Simulation summary

Task: estimate the r²SCAN result for Ta6FeP2 (P-62m) (remark: without LO-TO splitting).
Answer: top zone-centre optical mode 359 cm^-1

Task: estimate the GGA-PBEsol result for Mg2Hg2ZnSe5 (Imm2) (remark: without LO-TO splitting).
Answer: top zone-centre optical mode 315 cm^-1

Task: estimate the MACE-MPA-0 (machine-learned potential) result for LiScPb2O6 (P-31m) (remark: without LO-TO splitting).
Answer: top zone-centre optical mode 586 cm^-1

Q: What does GGA-PBEsol give for intermetallic CoCu (P-3m1) (remark: without LO-TO splitting)?
A: The top zone-centre optical mode is 288 cm^-1.

Q: What does BLYP give for Mg2FeH6 (Fm-3m) (remark: without LO-TO splitting)?
A: The top zone-centre optical mode is 1936 cm^-1.
When Mg2FeH6 (Fm-3m) is measured, the highest zone-centre phonon is 1873 cm⁻¹ (Raman and inelastic neutron scattering).

Task: estimate the HSE result for LaGa2 (P6/mmm) (+2% uniaxial strain along [1-100]) (remark: without LO-TO splitting).
Answer: top zone-centre optical mode 245 cm^-1

Q: What does PET-OMAD-S (machine-learned potential) give for the sodium mercury lanthanum phosphide NaHg2LaP2 (P-3m1) (remark: doubtful: it relaxed to a cell whose proportions differ from the given one's by over 8%; without LO-TO splitting)?
A: The top zone-centre optical mode is 200 cm^-1.

Task: estimate the r²SCAN result for CdBe2S2Se (R3m) (remark: without LO-TO splitting).
Answer: top zone-centre optical mode 603 cm^-1

Task: estimate the PET-OMat-S (machine-learned potential) result for intermetallic Ti3MoAl2 (P4/mmm) (remark: without LO-TO splitting).
Answer: top zone-centre optical mode 313 cm^-1

Task: estimate the MACE-MPA-0 (machine-learned potential) result for the vanadium ruthenium nickel silicide VRuNiSi3 (Pmm2) (remark: without LO-TO splitting).
Answer: top zone-centre optical mode 315 cm^-1

Task: estimate the PET-MAD-S 1.6 (machine-learned potential) result for intermetallic RhSn2 (Fm-3m) (remark: without LO-TO splitting).
Answer: top zone-centre optical mode 163 cm^-1

Task: estimate the SevenNet-0 (machine-learned potential) result for Co3CuAl3 (R3m) (remark: without LO-TO splitting).
Answer: top zone-centre optical mode 375 cm^-1

Q: What does PET-OMat-S (machine-learned potential) give for intermetallic Mn2Ru3Pt2Ni3 (P4/mmm) (remark: without LO-TO splitting)?
A: The top zone-centre optical mode is 244 cm^-1.

Task: estimate the PET-OMat-S (machine-learned potential) result for intermetallic Cr2Fe5Ni (I4/mmm) (remark: without LO-TO splitting).
Answer: top zone-centre optical mode 304 cm^-1

Task: estimate the PET-OMat-S (machine-learned potential) result for InGeTe3 (P2_1/m) (remark: without LO-TO splitting).
Answer: top zone-centre optical mode 182 cm^-1

Q: What does HSE06+D3(BJ) give for C10H4F3NO2S (P21/c) (at 4 GPa) (remark: without LO-TO splitting)?
A: The top zone-centre optical mode is 3346 cm^-1.

Q: What does MACE-MPA-0 (machine-learned potential) give for the titanium molybdenum tantalum carbide TiMoTaC3 (P3m1) (remark: without LO-TO splitting)?
A: The top zone-centre optical mode is 623 cm^-1.

Q: What does PET-OMAD-S (machine-learned potential) give for the titanium niobium carbide Ti5NbC3 (P31m) (remark: without LO-TO splitting)?
A: The top zone-centre optical mode is 667 cm^-1.

Task: estimate the PET-OMat-S+D3(BJ) (machine-learned potential) result for CdZnSeTe (R3m) (remark: without LO-TO splitting).
Answer: top zone-centre optical mode 184 cm^-1

Task: estimate the SOGGA result for the nickel gold sulfide Ni3AuS (Pm-3m) (remark: without LO-TO splitting).
Answer: top zone-centre optical mode 537 cm^-1

Q: What does MACE-MPA-0 (machine-learned potential) give for the lithium indium lead oxide LiInPb2O6 (P-31m) (remark: without LO-TO splitting)?
A: The top zone-centre optical mode is 550 cm^-1.

Q: What does PET-OMat-S (machine-learned potential) give for YRuIn5 (P4/mmm) (remark: without LO-TO splitting)?
A: The top zone-centre optical mode is 192 cm^-1.

Task: estimate the SevenNet-0 (machine-learned potential) result for the lithium silver aluminum oxide Li3AgAl4O8 (R-3m) (remark: without LO-TO splitting).
Answer: top zone-centre optical mode 765 cm^-1

Task: estimate the SevenNet-0 (machine-learned potential) result for the cerium palladium silicide CePdSi (P6_3/mmc) (remark: without LO-TO splitting).
Answer: top zone-centre optical mode 287 cm^-1

Q: What does PET-OMat-S (machine-learned potential) give for intermetallic Ti3Ga4 (Immm) (remark: without LO-TO splitting)?
A: The top zone-centre optical mode is 283 cm^-1.

Task: estimate the PET-OMAD-S (machine-learned potential) result for GaTeS (P2_1/c) (remark: without LO-TO splitting).
Answer: top zone-centre optical mode 338 cm^-1

Task: estimate the PET-MAD-S 1.6+D3(BJ) (machine-learned potential) result for BNH2 (P43212) (at 0.5 GPa) (remark: without LO-TO splitting).
Answer: top zone-centre optical mode 3564 cm^-1
Experiment gives BNH2 (P43212) at ambient pressure a highest zone-centre phonon of 3442 cm⁻¹ (105 K, ATR infrared spectroscopy).

Task: estimate the r2SCAN+D3(BJ) result for C18H8N4O2 (P2_1/c) (remark: without LO-TO splitting).
Answer: top zone-centre optical mode 3213 cm^-1

Q: What does MACE-MPA-0 (machine-learned potential) give for the manganese cobalt boride MnCo2B4 (Immm) (remark: without LO-TO splitting)?
A: The top zone-centre optical mode is 853 cm^-1.

Q: What does HSE give for HfTa (Pm-3m) (-2.25% biaxial strain in the (001) plane, other dimensions held) (remark: without LO-TO splitting)?
A: The top zone-centre optical mode is 146 cm^-1.

Q: What does PET-OMat-S (machine-learned potential) give for NiAuCu2In8 (I4/mmm) (remark: without LO-TO splitting)?
A: The top zone-centre optical mode is 172 cm^-1.

Task: estimate the DFT-LDA result for Sr2Cu2HgO2Se2 (I4/mmm) (remark: without LO-TO splitting).
Answer: top zone-centre optical mode 639 cm^-1